First-principles data

## tetragonal Sc2ReOs4IrB2 in P4/mbm
r2SCAN results
volume: 13.5 Å³ per atom

## MgRu2Te5 in Pmn21
r²SCAN+rVV10 results
volume: 23.5 Å³ per atom

## monoclinic Sc3AsO6 in P21/c
r²SCAN+rVV10 results
volume: 14.2 Å³ per atom

## hexagonal Zr2V3Bi in P63/mmc
r2SCAN results
volume: 18.9 Å³ per atom

## PdSnGe in P4/nmm
r2SCAN results
volume: 20.4 Å³ per atom

## orthorhombic GaGe3N5 in Pnma
r2SCAN results
volume: 12.4 Å³ per atom

## ZnFeAuSe3 in Pca21
r²SCAN+rVV10 results
volume: 23.6 Å³ per atom

## hexagonal vanadium triiodide (VI3) in P63/mcm
r²SCAN+U+rVV10 results
volume: 35.9 Å³ per atom

## PtAu2CrO6 in Cmcm
r²SCAN+U results
volume: 16.1 Å³ per atom

## monoclinic RbTiTe2 in C2/m
r2SCAN results
volume: 41.2 Å³ per atom

## monoclinic Zn3FeO4 in P21
r²SCAN+U results
volume: 12.0 Å³ per atom

## tetragonal magnesium sulphide (MgS) in I4/mcm
r2SCAN results
volume: 23.7 Å³ per atom
measured: MgS (Fm-3m): volume 17.61 Å³/atom (diffraction)

## orthorhombic NiRuTaO6 in Pmn21
r²SCAN+U results
volume: 10.9 Å³ per atom

## monoclinic Na2BaSiO4 in P21/m
r2SCAN results
volume: 14.4 Å³ per atom

## monoclinic Be2GeON2 in C2
r2SCAN results
volume: 8.5 Å³ per atom

## tetragonal NbV5Au2 in P-4m2
r2SCAN results
volume: 15.2 Å³ per atom

## orthorhombic CoZnPF in Cmc21
r²SCAN+rVV10 results
volume: 12.1 Å³ per atom

## triclinic CoTi2Te5 in P-1
r²SCAN+rVV10 results
volume: 24.7 Å³ per atom

## orthorhombic YMo5 in Cmcm
r2SCAN results
volume: 18.4 Å³ per atom

## monoclinic Sc3O4 in P21/c
r2SCAN results
volume: 13.0 Å³ per atom

## monoclinic Sc2Ir2B in C2/m
r2SCAN results
volume: 14.8 Å³ per atom

## tetragonal KTi2BiTe in I4mm
r2SCAN results
volume: 30.1 Å³ per atom

## monoclinic Li8Mn3Sn4O15 in C2/m
r²SCAN+U results
volume: 10.2 Å³ per atom

## monoclinic LuRhO3 in C2/c, without spin polarization
r2SCAN results
volume: 12.2 Å³ per atom

## orthorhombic ZrAs2O5 in Pbcn
r²SCAN+rVV10 results
volume: 14.2 Å³ per atom

## orthorhombic Sr3VO6 in Cmc21
r2SCAN results
volume: 16.7 Å³ per atom

## orthorhombic SrNi5 in Cmcm
r2SCAN results
volume: 15.1 Å³ per atom

## orthorhombic Mn2Au3Sb3 in Imm2
r²SCAN+rVV10 results
volume: 23.4 Å³ per atom

## orthorhombic La3Au5Si2 in Cmcm
r2SCAN results
volume: 23.2 Å³ per atom

## litharge (lead monoxide)
r²SCAN+rVV10 results
volume: 19.8 Å³ per atom
measured: volume 19.83 Å³/atom (295 K, diffraction)

## monoclinic Ti4Ta2C5 in C2/m
r2SCAN results
volume: 11.4 Å³ per atom

## monoclinic Cs2Ag2ZnBi2 in C2/m
r2SCAN results
volume: 41.0 Å³ per atom